At the DFT-PBEsol level, MoHfP2 (space group Imm2) shows a ΔEf of -1.0 eV/atom.

At the DFT (LDA) level, BiSb3S6 (space group Cm) (remark: doubtful: it includes the strain energy of another functional's geometry) shows a ΔEf of -0.3 eV/atom.

According to DFT-PBE, Ga2InB3N3P3 (space group P31m) has a ΔEf of -0.3 eV/atom.

At the DFT-PBE level, ordered CdSe0.2Te0.8 (space group R3m) (remark: doubtful: it includes the strain energy of another functional's geometry) shows a ΔEf of -0.4 eV/atom.

According to PBE+D3, InAlS3 (space group R3c) (remark: doubtful: it includes the strain energy of another functional's geometry) has a ΔEf of -0.9 eV/atom.

At the rSCAN level, PbSnSi3Ge5 (space group Cm) (remark: doubtful: it includes the strain energy of another functional's geometry) shows a ΔEf of 0.1 eV/atom.

According to DFT-PBE, HgZnCu4Si2Se8 (space group C2) has a ΔEf of -0.3 eV/atom.

At the DFT-PBEsol level, AlGaAsP (space group Cm) shows a ΔEf of -0.4 eV/atom.

According to DFT-PBEsol, ordered Ge0.5Si0.5O2 (space group P21) has a ΔEf of -2.3 eV/atom.

In experiments on CdTe (F-43m), the formation enthalpy is -24.3 kcal/mol (298 K). At the SevenNet-0 (machine-learned potential) level, wurtzite CdTe (space group P63mc) shows a ΔEf of -0.5 eV/atom.

At the DFT-PBE level, InCa2N (space group Cmcm) shows a ΔEf of -0.7 eV/atom.

At the PBEsol+D3(BJ) level, chalcopyrite AlAgS2 (space group I-42d) (remark: doubtful: it includes the strain energy of another functional's geometry) shows a ΔEf of -0.8 eV/atom.

At the PBE+D3(BJ) level, a 2D slab of In2Sb2S3Te3 (space group Cm) (1 layer) shows a ΔEf of -0.3 eV/atom.

At the PET-OMat-S (machine-learned potential) level, VSb2 (space group I4/mcm) shows a ΔEf of -0.1 eV/atom.

According to PBE+D3(BJ), a 2D slab of GaS (space group R-3m) (1 layer) has a ΔEf of -0.7 eV/atom.

As measured, HfSiO4 (I41/amd) has a formation enthalpy of -2050 kJ/mol (powder, 298 K, drop solution calorimetry). According to TPSS, HfSiO4 (space group P63mc) (remark: doubtful: it includes the strain energy of another functional's geometry) has a ΔEf of -3.1 eV/atom.

At the DFT-PBEsol level, IrRuSe4 (space group P21/c) shows a ΔEf of -0.4 eV/atom.

At the MACE-MPA-0 (machine-learned potential) level, Ir2CoRuSi8 (space group Cmmm) shows a ΔEf of -0.4 eV/atom.

According to SevenNet-0 (machine-learned potential), Sn4MnMg3Ni8 (space group Pm-3m) has a ΔEf of -0.3 eV/atom.

At the DFT (LDA) level, WTiCN (space group P3m1) (remark: doubtful: it includes the strain energy of another functional's geometry) shows a ΔEf of -1.0 eV/atom.

In the lab, Be2B (Fm-3m) shows a formation enthalpy of -16.7 kcal/mol (298 K). According to r2SCAN+D3(BJ), antifluorite Be2B (remark: doubtful: it includes the strain energy of another functional's geometry) has a ΔEf of 0.1 eV/atom.

At the DFT (LDA) level, wolframite TaInO4 (space group P2/c) (remark: doubtful: it includes the strain energy of another functional's geometry) shows a ΔEf of -2.7 eV/atom.

According to PET-OMAD-S (machine-learned potential), Sn2Pb2Se3S (space group I4/mmm) has a ΔEf of -0.5 eV/atom.

At the DFT-r2SCAN level, Ga3AlIn2Sb2As4 (space group C2) shows a ΔEf of -0.3 eV/atom.